NaSbSe2 in R-3m by Hartree-Fock -> lowest zone-center optical phonon frequency (negative if imaginary) -150.3 1/cm
NbPd2Al in P4/mmm by r2SCAN meta-GGA -> lowest zone-center optical phonon frequency (negative if imaginary) 114.8 1/cm
LiAg3I4 in I-42m, biaxially strained by +3% in the (001) plane by DFT (PBEsol) -> lowest zone-center optical phonon frequency (negative if imaginary) 28.44 1/cm, average high-frequency dielectric constant 4.778, polarization-averaged long-wavelength refractive index 2.186, birefringence n∥ − n⊥ relative to the optic axis -0.052
CaIn2O4 in P21/m by DFT (PBEsol) -> lowest zone-center optical phonon frequency (negative if imaginary) 88.40 1/cm, average high-frequency dielectric constant 4.195, polarization-averaged long-wavelength refractive index 2.048
PdPt3Ag in C2/c by EAM (force field) -> lowest zone-center optical phonon frequency (negative if imaginary) 64.80 1/cm
Mo3B4 in Immm by DFT (PBEsol) -> lowest zone-center optical phonon frequency (negative if imaginary) 104.3 1/cm
Ga2Al2N3As in Pmm2 by DFT (PBEsol) -> lowest zone-center optical phonon frequency (negative if imaginary) 87.93 1/cm
La4In3Ga in R-3m by PET-OMAD-S (machine-learned potential) -> lowest zone-center optical phonon frequency (negative if imaginary) 33.33 1/cm
W3Rh5 in Amm2 by PET-OMat-S (machine-learned potential) -> lowest zone-center optical phonon frequency (negative if imaginary) 95.52 1/cm
TaVCSe2 in P3m1, on the lattice of TaNbCSe2 by rVV10 -> lowest zone-center optical phonon frequency (negative if imaginary) 93.75 1/cm
W2TiSiC4 in P3m1, biaxially strained by +1% in the (0001) plane by r2SCAN meta-GGA -> lowest zone-center optical phonon frequency (negative if imaginary) 68.46 1/cm
Ag2In2TeSe3 in C2 by PET-OMAD-S+D3(BJ) (machine-learned potential) -> lowest zone-center optical phonon frequency (negative if imaginary) 16.17 1/cm
Cs3K2AgSb2 in R-3m, biaxially strained by -1.5% in the (0001) plane by r2SCAN meta-GGA -> lowest zone-center optical phonon frequency (negative if imaginary) 37.57 1/cm
half-Heusler TiCoSb by DFT (PBEsol) -> lowest zone-center optical phonon frequency (negative if imaginary) 238.3 1/cm, average κL at 300 K 24.55 W/mK, orientation-averaged phonon thermal conductivity at 300 K for isotopically pure material 25.11 W/mK; vs experiment: thermal conductivity 24 W/(m K) (polycrystal, 300 K, measured total)
Zn4O3S in I-42m, at 8 GPa by DFT (PBEsol) -> lowest zone-center optical phonon frequency (negative if imaginary) 101.1 1/cm
K2CdSnS4 in I-42m, at 6 GPa by DFT (PBEsol) -> lowest zone-center optical phonon frequency (negative if imaginary) 70.55 1/cm, average high-frequency dielectric constant 5.947, polarization-averaged long-wavelength refractive index 2.439, birefringence n∥ − n⊥ relative to the optic axis 0.318